Calculated properties

We ran HSE06 on tetragonal ordered LiSr₀.₅Ca₀.₅N (P4̄m2) and found that its bulk modulus K at the HSE06 level is 65 GPa, its G_HSE06 is 35 GPa and its Young's modulus calculated with HSE06 is 89 GPa.
As measured, CoLiO2 (R-3m) has a bulk modulus of 141 GPa (layered rhombohedral (O3), powder, 300 K, high-pressure synchrotron XRD), a shear modulus of 80 GPa (pulse-echo ultrasound) and a Young's modulus of 191 GPa (nanoindentation). When layered CoLiO₂ is calculated with HSE06, the bulk modulus K at the HSE06 level is 167 GPa, the G_HSE06 is 104 GPa and the Young's modulus calculated with HSE06 is 258 GPa.
We ran HSE06 on KSbO3 (R-3) and found that its bulk modulus K at the HSE06 level is 73 GPa, its G_HSE06 is 36 GPa and its Young's modulus calculated with HSE06 is 93 GPa.
We ran HSE06 on orthorhombic BaF₄Zn (Cmc2₁) and found that its bulk modulus K at the HSE06 level is 61 GPa, its G_HSE06 is 26 GPa and its Young's modulus calculated with HSE06 is 67 GPa.
When tetragonal CuNaO (P4/mmm) is calculated with HSE06, the bulk modulus K at the HSE06 level is 63 GPa, the G_HSE06 is 37 GPa and the Young's modulus calculated with HSE06 is 92 GPa.
We ran HSE06 on tetragonal Be₂CaN₂ (I4/mcm) and found that its bulk modulus K at the HSE06 level is 121 GPa, its G_HSE06 is 69 GPa and its Young's modulus calculated with HSE06 is 174 GPa.
Experimentally, BaO3Ti (R3m) has a bulk modulus of 124 GPa (rhombohedral perovskite, 175 K, high-pressure neutron powder diffraction). Experimentally, BaO3Ti (P4mm) has a Young's modulus of 113 GPa. Experimentally, BaO3Ti (tetragonal, P4mm) has a shear modulus of 67 GPa (293 K, polycrystal average from single-crystal data). When rhombohedral BaO₃Ti is calculated with HSE06, the bulk modulus K at the HSE06 level is 110 GPa, the G_HSE06 is 45 GPa and the Young's modulus calculated with HSE06 is 119 GPa.
When scheelite-type NaO₄Re is calculated with HSE06 (remark: relaxed again to a volume 9% larger than its try's), the bulk modulus K at the HSE06 level is 25 GPa, the G_HSE06 is 11 GPa and the Young's modulus calculated with HSE06 is 28 GPa.